{"compound": "Cu3S3TeV", "space_group": "R3m", "method": "PET-OMAD-S (machine-learned potential)", "remark": "without LO-TO splitting", "highest optical phonon frequency at Γ [cm⁻¹]": 430}
{"compound": "Al2Mg2Se3Te2", "space_group": "P-3m1", "method": "vdW-DF3-opt2", "directionally averaged hole effective mass (harmonic mean) [m0]": 0.582}
{"compound": "AgAlCu2", "space_group": "P4/mmm", "method": "vdW-DF3-opt1", "cell volume per atom [Å3/atom]": 14}
{"compound": "Mg3S5Se2Zn4", "space_group": "R3m", "method": "PBEsol", "directionally averaged hole effective mass (harmonic mean) [m0]": 0.644, "modulus of rigidity (Hill average) [GPa]": 22.52, "polycrystalline Young's modulus (Hill) [GPa]": 60.45, "C11 [GPa]": 97.40, "C12 [GPa]": 49.03}
{"compound": "HfPd2Zr", "space_group": "Pmmm", "method": "HSE06", "near-Fermi-level density of states (DOS, window half-width ≈ 0.2 eV) [states/eV per atom]": 0.601, "average Fermi velocity [10⁵ m/s]": 5.246, "modulus of rigidity (Hill average) [GPa]": 31.08, "polycrystalline Young's modulus (Hill) [GPa]": 87.01, "Poisson's ratio (Voigt–Reuss–Hill average)": 0.400, "isotropic aggregate VP [km s⁻¹]": 4.147}
{"compound": "CdS3TeZn3", "space_group": "P3m1", "system": "under 1 GPa pressure", "method": "Stillinger-Weber (force field)", "cell volume per atom [Å3/atom]": 23}
{"compound": "CMoNTa", "space_group": "P31m", "method": "PBEsol", "bulk modulus [GPa]": 317}
{"compound": "AlGaIn2O6", "space_group": "Cm", "method": "r2SCAN+D3(BJ)", "average distance from Al to its 4 nearest neighbors [Å]": 1.794, "average distance from Ga to its 4 nearest neighbors [Å]": 1.861}
{"compound": "Al2Y3Zn", "space_group": "P4/mmm", "method": "PBEsol", "ρ0λ within the basal plane [10⁻¹⁶ Ω m²]": 19.59, "ρλ product along [001] [10⁻¹⁶ Ω m²]": 27.91, "Poisson's ratio (Voigt–Reuss–Hill average)": 0.250, "isotropic aggregate VP [km s⁻¹]": 5.069, "transverse wave speed cT in a polycrystalline solid [km s⁻¹]": 2.926, "Debye temperature ΘD from the average sound velocity [K]": 343.1}
{"compound": "MnP-type PW", "system": "biaxially strained by +4.5% in the (001) plane", "experiment": "unstrained PW (Pnma): volume = 14.39 Å³/atom (diffraction)", "method": "vdW-DF3-opt2", "cell volume per atom [Å3/atom]": 15}
{"compound": "Au3RbS2", "space_group": "P-3m1", "method": "r2SCAN", "cell volume per atom [Å3/atom]": 28}
{"compound": "Au4PdSr", "space_group": "F-43m", "method": "LDA", "near-Fermi-level density of states (DOS, window half-width ≈ 0.2 eV) [states/eV per atom]": 0.209}
{"compound": "AgWZr", "space_group": "P4/nmm", "method": "PET-OMAD-S (machine-learned potential)", "remark": "without LO-TO splitting", "highest optical phonon frequency at Γ [cm⁻¹]": 211}
{"compound": "AlHNNa", "space_group": "P63mc", "method": "HSE06", "theoretical energy band gap [eV]": 4.6}
{"compound": "Au5Ta", "space_group": "C2/m", "system": "biaxially strained by +3% in the (001) plane", "method": "r2SCAN+D3(BJ)-ATM", "near-Fermi-level density of states (DOS, window half-width ≈ 0.2 eV) [states/eV per atom]": 0.488, "strain energy Es [meV/atom]": 16.43, "half-trace of the in-plane stress tensor (compression negative) [GPa]": 4.838}
{"compound": "CaZrCl6", "space_group": "Fm-3m", "method": "PBEsol", "remark": "doubtful", "directionally averaged hole effective mass (harmonic mean) [m0]": 1.867}